r²SCAN predicts that CoS$_{2}$ (cobalt disulfide) (Pa$\bar{3}$, cubic) has a slope of ω(P) for the highest-energy phonon of 2.1 cm-1/GPa, a Grüneisen parameter of the highest-frequency mode of 0.57, a γ$_{min}$ for phonon modes with ω ≥ 50 cm-1 of 0.32 and a B of 117 GPa. In the lab, it shows a bulk modulus of 118.3 GPa (cattierite, single crystal, linear P-V fit to 3.6 GPa, static compression).
r²SCAN gives Mg3In (P63/mmc) a slope of ω(P) for the highest-energy phonon of 9.4 cm-1/GPa, a Grüneisen parameter of the highest-frequency mode of 1.65, a γ$_{min}$ for phonon modes with ω ≥ 50 cm-1 of 1.3 and a B of 44 GPa.
r²SCAN gives α-gallium oxide a slope of ω(P) for the highest-energy phonon of 4.6 cm-1/GPa, a Grüneisen parameter of the highest-frequency mode of 1.53, a γ$_{min}$ for phonon modes with ω ≥ 50 cm-1 of 0.6 and a B of 234 GPa. Experiment gives it a bulk modulus of 220 GPa (powder, synchrotron X-ray diffraction in a diamond-anvil cell).
r²SCAN+rVV10 gives Bi10Te3 (R-3m) a slope of ω(P) for the highest-energy phonon of 1.6 cm-1/GPa, a Grüneisen parameter of the highest-frequency mode of 0.40, a γ$_{min}$ for phonon modes with ω ≥ 50 cm-1 of -0.2 and a B of 32 GPa.
r²SCAN predicts that Nd$_{3}$S$_{4}$ (I$\bar{4}$3d, cubic) has a slope of ω(P) for the highest-energy phonon of 4.7 cm-1/GPa, a Grüneisen parameter of the highest-frequency mode of 1.37, a γ$_{min}$ for phonon modes with ω ≥ 50 cm-1 of 0.9 and a B of 84 GPa.
r²SCAN predicts that Sr$_{4}$Zn$_{3}$F$_{14}$ (P$\bar{6}$2m, hexagonal) has a slope of ω(P) for the highest-energy phonon of 6.7 cm-1/GPa, a Grüneisen parameter of the highest-frequency mode of 1.06, a γ$_{min}$ for phonon modes with ω ≥ 50 cm-1 of -0.9 and a B of 78 GPa.
r²SCAN+U predicts that Ti$_{2}$(SO$_{4}$)$_{3}$ (titanium(III) sulfate) (P$\bar{1}$, triclinic) has a slope of ω(P) for the highest-energy phonon of 0.9 cm-1/GPa, a Grüneisen parameter of the highest-frequency mode of 0.03 and a B of 41 GPa.
r²SCAN gives Li2PdGa (F-43m) a slope of ω(P) for the highest-energy phonon of 6.6 cm-1/GPa, a Grüneisen parameter of the highest-frequency mode of 1.17, a γ$_{min}$ for phonon modes with ω ≥ 50 cm-1 of 1.17 and a B of 75 GPa.
r²SCAN+rVV10 predicts that chalcopyrite CdGeAs2 (I-42d) has a slope of ω(P) for the highest-energy phonon of 5.9 cm-1/GPa, a Grüneisen parameter of the highest-frequency mode of 1.42, a γ$_{min}$ for phonon modes with ω ≥ 50 cm-1 of -0.1 and a B of 64 GPa. Experimentally, it has a bulk modulus of 69.7 GPa.
r²SCAN gives Th$_{2}$Pd$_{2}$In (P4/mbm, tetragonal) a slope of ω(P) for the highest-energy phonon of 2.8 cm-1/GPa, a Grüneisen parameter of the highest-frequency mode of 1.90, a γ$_{min}$ for phonon modes with ω ≥ 50 cm-1 of 1.4 and a B of 107 GPa.
r²SCAN+rVV10 gives C$_{12}$H$_{16}$CoN$_{2}$O$_{8}$ (Imm2, orthorhombic) a slope of ω(P) for the highest-energy phonon of -9.7 cm-1/GPa, a Grüneisen parameter of the highest-frequency mode of -0.09 and a B of 32 GPa.
r²SCAN gives LaCu$_{2}$Si$_{2}$ (I4/mmm, tetragonal) a slope of ω(P) for the highest-energy phonon of 6.0 cm-1/GPa, a Grüneisen parameter of the highest-frequency mode of 1.90, a γ$_{min}$ for phonon modes with ω ≥ 50 cm-1 of 1.66 and a B of 113 GPa.